HSE06 predicts that AgMnTiS4 [Imma] has a computed band gap of 0.00 eV. GGA-PBEsol predicts that Sc₅Bi₄Te [I4/mmm] has a formation energy of -0.83 eV/atom. LDA predicts that TaCo₄Cu [F-43m] (+1.5% biaxial strain in the (001) plane) has a computed band gap of 0.00 eV. PBEsol+DMFT gives IrCo₄ [C2/m] (-2.4% uniaxial strain along [100]) a largest lasting moment of a d shell in the paramagnet of 0.596 μB, a largest instantaneous moment of a d shell of 1.575 μB and a mass enhancement of the quasiparticles of 1.848. HSE06 gives SrCrF₄ [I4/mcm] (spins ferromagnetic) a volume of 14.9 Å³/atom. Measurements on SrCrF4 (I4/mcm) find a volume of 14.64 Å³/atom (diffraction). MACE-MPA-0+D3(BJ) (machine-learned potential) predicts that Sb₈Se₅STe₆ [Cm] (-1.5% uniaxial strain along [100]) has an energy relative to the unstrained cell of 0.547 meV/atom and a uniaxial stress, positive in tension of -0.414 GPa. PBEsol0 predicts that Li₂MgSi [F-43m] has a computed band gap of 1.16 eV. MS0 gives Hf₄CrCN₄ [I4mm] (remark: doubtful: it includes the strain energy of another functional's geometry) a formation energy of -1.41 eV/atom. GGA-PBEsol predicts that Pt7In3 [C2/m] has a density of states within about 0.2 eV of the Fermi level of 0.544 states/eV per atom. GGA-PBEsol predicts that Mg₄ZnSeTe₄ [R3m] has an electron effective mass of 0.14 m_e. GGA-PBEsol predicts that MgTiO3 [P4mm] (remark: doubtful) has an electron effective mass of 0.94 m_e. HSE06 gives Ag9Au [Pmmm] (remark: doubtful: the k-mesh, or the interpolation on it, may be too coarse) a density of states within about 0.2 eV of the Fermi level of 0.231 states/eV per atom. HSE06 predicts that MoO₃ [P6/mmm] has a density of states within about 0.2 eV of the Fermi level of 0.117 states/eV per atom. rev-vdW-DF2 predicts that NbS2 [R3m] has a formation energy of -1.21 eV/atom. In the lab, NbS2 (phase not stated) shows a formation enthalpy of -356 kJ/mol (298.15 K). rev-vdW-DF2 gives Ge₆SnSe₈ [R-3] (+3.6% shear strain between [1-100] and [0001]) (remark: doubtful: the gap is so narrow that the bands may be inverted) a hole mass (harmonic mean over directions) of 1.029 m_e. r²SCAN predicts that Mn₂RuPd₆ [Fmmm] (remark: doubtful) has a magnetic moment of 0.70 μB/atom. GGA-PBE gives ScCr₈CoSi₂ [I4₁/amd] a largest spin moment on one atom of 0.720 μB. HSE06 gives RuAu₅ [C2/m] a density of states within about 0.2 eV of the Fermi level of 0.309 states/eV per atom. SevenNet-0 (machine-learned potential) gives ZrTiGe₂O₈ [I-4] (+1.2% biaxial strain in the (001) plane) an energy relative to the unstrained cell of 3.719 meV/atom and a mean in-plane stress, positive in tension of 4.736 GPa. rMS-RPBEl predicts that CoRhAu [P4/nmm] has a magnetic moment of 0.77 μB/atom. r²SCAN gives Sc2Ir2Zn [Immm] a volume of 17.6 Å³/atom. GGA-PBEsol predicts that MoAu₃ [Pmmn] has a computed band gap of 0.00 eV. r²SCAN gives La₃Cu₂Ge₄ [C2/m] (+2.4% uniaxial strain along [100], other dimensions held) a computed band gap of 0.00 eV. HSE06 predicts that Pt₂FePd [Imm2] has a computed band gap of 0.00 eV. PET-OMat-S (machine-learned potential) predicts that UCu2Si2 [P4/nmm] has a formation energy of -0.25 eV/atom. LDA gives SrAl₂O₄ [P2₁] (-1.5% biaxial strain in the (100) plane) a computed smallest direct gap of 4.311 eV. Measurements on unstrained SrAl2O4 (P21) find a band gap of 6.5 eV. SevenNet-0 (machine-learned potential) predicts that SrRhCl6 [R-3m] has a bulk modulus of 14 GPa. GGA-PBEsol predicts that BiGaO₃ [R-3c] has an electron effective mass of 0.42 m_e. HSE06 predicts that Mg₂Cd₃S₄Te [R3m] has an electron effective mass of 0.20 m_e. r²SCAN predicts that AuIF₆ [Fm-3m] has an electron effective mass of 0.56 m_e. r²SCAN predicts that Ag8Al [I4/mmm] has a density of 9.650 g/cm³, a mean distance to the nearest neighbour of 2.844 Å, a lattice constant a of 8.635 Å, a lattice constant c of 4.107 Å and a mean distance from the Al site to its 12 nearest neighbours of 2.863 Å. optPBE-vdW predicts that LiSeAsS [Cm] has a formation energy of -0.68 eV/atom.